r2SCAN+rVV10 predicts that the (100) face of orthorhombic titanium vanadium oxide TiVO4 (Pmma) (t_film = 7.6 Å) has a total magnetic moment per atom of 0.2 μ_B/atom. PBEsol gives the (100) face of orthorhombic magnesium cadmium sulfide MgCdS2 (Pna2_1) (t_film = 3.5 Å) an electron affinity (EA) of 3.3 eV. PBEsol gives a neutral Ti vacancy defect (VTi) (next to 4 Au and 8 Ti) in tetragonal intermetallic Ti4AuAg (P4/mmm) (simulation box of 24 atoms) an electronic DOS in a window of about ±0.4 eV centered on the Fermi energy of 0.871 states/eV per atom. PBEsol gives triclinic ZnHgGe2P3As (P1) an average volume per atom of 22 Å3/atom. As measured, bulk CdSnO3 (Pnma) has a band gap of 3.0 eV (powder). HSE06 gives the (11-20) face of rhombohedral cadmium metastannate (R3c) (t_film = 8.3 Å) a computed VBM–CBM gap of 2.2 eV. r2SCAN predicts that S substituting for Br (2-fold site) in Rb2NaScBr6 (I4/m) (1 in 30) has a substitution energy E_sub of 2.8 eV. PBEsol gives trigonal Ga4NP2Sb (P3m1) an electronic DOS in a window of about ±0.2 eV centered on the Fermi energy of 0.141 states/eV per atom. MACE-MPA-0 (machine-learned potential) predicts that a neutral Al vacancy (site 1 of 2) in Al2B4N5As (Cm) (24-atom cell, from the pure elements) has a formation enthalpy of 2.5 eV. PBEsol predicts that monoclinic intermetallic Mg3ZnIn (C2/m) has a shortest interatomic contact of 2.581 angstrom. MACE-MPA-0 (machine-learned potential) gives monoclinic Au2Rh2Ge2Se7S (Cm) a polycrystalline transverse sound velocity of 1.715 km s⁻¹ and a ΘD (elastic) of 206.0 K. MACE-MPA-0 (machine-learned potential) gives the (11-20) face of hexagonal potassium lutetium oxide KLuO2 (P6_3/mmc) (t_film = 5.0 Å) an E_surf of 1.2 J m⁻². SevenNet-0 (machine-learned potential) predicts that monoclinic lanthanum orthoantimonate (C2/c) has an E_f of -2.4 eV per atom. optPBE-vdW gives Au substituting for Pd (next to 2 Ga, 2 In and 7 Pd) in Pd8InGa2 (Immm) (1 in 24) an electronic DOS in a window of about ±0.4 eV centered on the Fermi energy of 0.388 states/eV per atom. Measurements on Al0.5In0.5P (alloy, F-43m) find a smallest direct gap of 2.69 eV (film, 5 K). LDA predicts that tetragonal indium aluminum phosphide InAlP2 (P-4m2) has a computed width of the largest electronic gap close to EF of 1.490 eV and a computed energy of the lowest unoccupied state relative to the highest occupied state of 1.490 eV. PBEsol predicts that the (100) face of orthorhombic titanium ruthenium silicide TiRuSi (Pnma) (t_film = 6.0 Å) (remark: doubtful) has a work function φ of 4.3 eV. vdW-DF2 predicts that Nb substituting for V in Ni3V2O8 (Cmce) (1 in 4) has a net spin magnetic moment per cell of 12 Bohr magnetons and a highest spin moment of any atom of 1.529 Bohr magnetons. PBEsol gives the (11-20) face of trigonal titanium platinum silicide TiPt3Si6 (P3m1) (t_film = 3.8 Å) an E_surf of 1.4 J m⁻². PBEsol predicts that a neutral Ga interstitial in Sr2MgAg4Ga3 (P-4m2) (30-atom cell) has an electronic DOS in a window of about ±0.4 eV centered on the Fermi energy of 0.472 states/eV per atom. PBEsol gives a S atom occupying a Te lattice site (STe) in rhombohedral AgInSeTe (R3m) (site fraction 1/7) an electronic DOS in a window of about ±0.4 eV centered on the Fermi energy of 0.268 states/eV per atom. PBEsol predicts that orthorhombic intermetallic Au2Cu3 (Immm) has an electronic DOS in a window of about ±0.2 eV centered on the Fermi energy of 0.278 states/eV per atom, a Hill shear modulus of 33.06 GPa, a Young's modulus E in the Hill approximation of 92.91 GPa, a Poisson's ratio (Voigt–Reuss–Hill average) of 0.405, a polycrystalline longitudinal sound velocity of 3.834 km s⁻¹ and a polycrystalline transverse sound velocity of 1.530 km s⁻¹. HSE06 predicts that a (010) film of Ni2SnSb (about 10 Å thick (on the ordered crystal's own axes), with In for the outermost Sn) has a work function φ of 4.3 eV. PBEsol predicts that Cr3Co (Cmcm) (remark: doubtful) has an E_f of 0.1 eV per atom. HSE06 gives the (110) face of tetragonal zinc monoxide (I4/m) (t_film = 17.4 Å) an E_surf of 0.5 J m⁻². r2SCAN gives a (10-10) film of intermetallic La3RuIn (thickness ≈ 13 Å, indices referred to the ordered cell, Sc substituted for the outermost La) an electronic DOS in a window of about ±0.2 eV centered on the Fermi energy of 0.712 states/eV per atom.